According to r2SCAN, cubic TlPd2Ca (No. 225) has a net magnetization of 0.00 μ_B/atom. According to r2SCAN, Cu3Au-type Pt3Ge has a formation energy per atom of -0.21 eV/atom. According to HSE06, rhombohedral AuKF2 (No. 166) has a calculated Eg of 4.17 eV. According to r2SCAN, tetragonal Sr3Al2O6 (tristrontium aluminate) (No. 139) has a formation energy per atom of -3.17 eV/atom. Measurements on Sr3Al2O6 (Pa-3) find a formation enthalpy of -844.79 kcal/mol (298 K). At the r2SCAN level, monoclinic LiAsP2O7 (No. 4) shows a calculated Eg of 5.33 eV. According to HSE06, trigonal AlLiP2S6 (No. 163) has a calculated smallest valence-to-conduction band separation at the same k-point of 3.78 eV. According to r2SCAN+rVV10, rhombohedral TlNbO3 (thallium niobate) (No. 160) has a density of 8.41 g/cm3, a signed distance to the hull of all other phases (positive above) of 47 meV per atom and a cohesion energy of 5.85 eV/atom. According to r2SCAN+rVV10, rhombohedral Al3NaCs2F12 (No. 166) has an atomic volume of 14.2 A^3/atom. As measured, it has a volume of 14.44 Å³/atom (diffraction). According to r2SCAN+rVV10, tetragonal BeCuCaSi2 (No. 119) has a density of 3.64 g/cm3, a signed distance to the hull of all other phases (positive above) of 10 meV per atom, a cohesion energy of 4.35 eV/atom and a DOS at the Fermi level of 0.19 per eV per atom. At the r2SCAN level, hexagonal TiLuB4 (No. 191) shows a calculated Eg of 0.00 eV. At the r2SCAN level, LiBiO3 (R3c) (temperature: 300) shows a r2SCAN BTE 4ph share of heat-carrying phonon scattering at T = 300 K of 7 % and a r2SCAN BTE mean free path Λ50 at 50% thermal conductivity accumulation at 300 K of 42.3 nm. At the HSE06 level, monoclinic PdBeLiBr5 (No. 8) shows a calculated Eg of 1.68 eV.